Simulation summary

BaAuInAs2 [P3m1], +3% uniaxial strain along [0001], other dimensions held by GGA-PBEsol (remark: without LO-TO splitting) -> highest Γ-point phonon frequency 189 1/cm
InAlN2 [P-4m2] by r²SCAN -> total-energy difference E − E_P-6m2 -318.4 meV per atom
L12 MgAg3 [Pm-3m] by GGA-PBEsol -> K0 97 GPa
HfZrNi6 [P-6m2] by GGA-PBE -> volume per atom 13.1 Å³/atom
Mn3VAs3 [C2/m] by GGA-PBE -> volume per atom 15.0 Å³/atom
Zr2WC3 [I4/mmm] by MACE-MPA-0 (machine-learned potential) -> K0 316 GPa
ZnHgS2 [P-4m2], on the lattice of CdHgS2 by GGA-PBEsol -> mean nearest-neighbour (NN) spacing 2.494 Å, mean distance d_avg of the 4 nearest atoms from the Zn site 2.447 Å
diamond-cubic Ge [Fd-3m] by r²SCAN (remark: doubtful: it includes the strain energy of another functional's geometry) -> energy relative to the lonsdaleite phase -17.22 meV per atom
AlBN2 [Cm], -1.6% biaxial strain in the (100) plane by PET-MAD-S 1.6 (machine-learned potential) -> volume per atom 8.7 Å³/atom
zinc-blende GaP [F-43m] by PET-OMat-S+D3(BJ) (machine-learned potential) -> K0 82 GPa; vs experiment: bulk modulus 89.3 GPa
Hf4Al3C6 [P6_3/mmc] by MACE-MPA-0 (machine-learned potential) -> heat of formation -0.71 eV atom⁻¹
ZrTaCl6 [Fm-3m] by SevenNet-0 (machine-learned potential) (remark: without LO-TO splitting) -> highest Γ-point phonon frequency 285 1/cm
K3TaBi2O9 [P4/mmm] by r²SCAN -> volume per atom 14.0 Å³/atom
YNbO4 [P-4m2], at 8 GPa by MACE-MPA-0 (machine-learned potential) -> volume per atom 11.3 Å³/atom; vs experiment: YNbO4 (C2/c) at ambient pressure: volume 12.22 Å³/atom (diffraction)
MgZnPF [P-6m2] by GGA-PBEsol (remark: without LO-TO splitting) -> highest Γ-point phonon frequency 377 1/cm
TmFe2Co2C [Cmm2] by GGA-PBE -> lattice parameter a 4.974 Å, length of lattice vector b 8.763 Å, length of lattice vector c 6.668 Å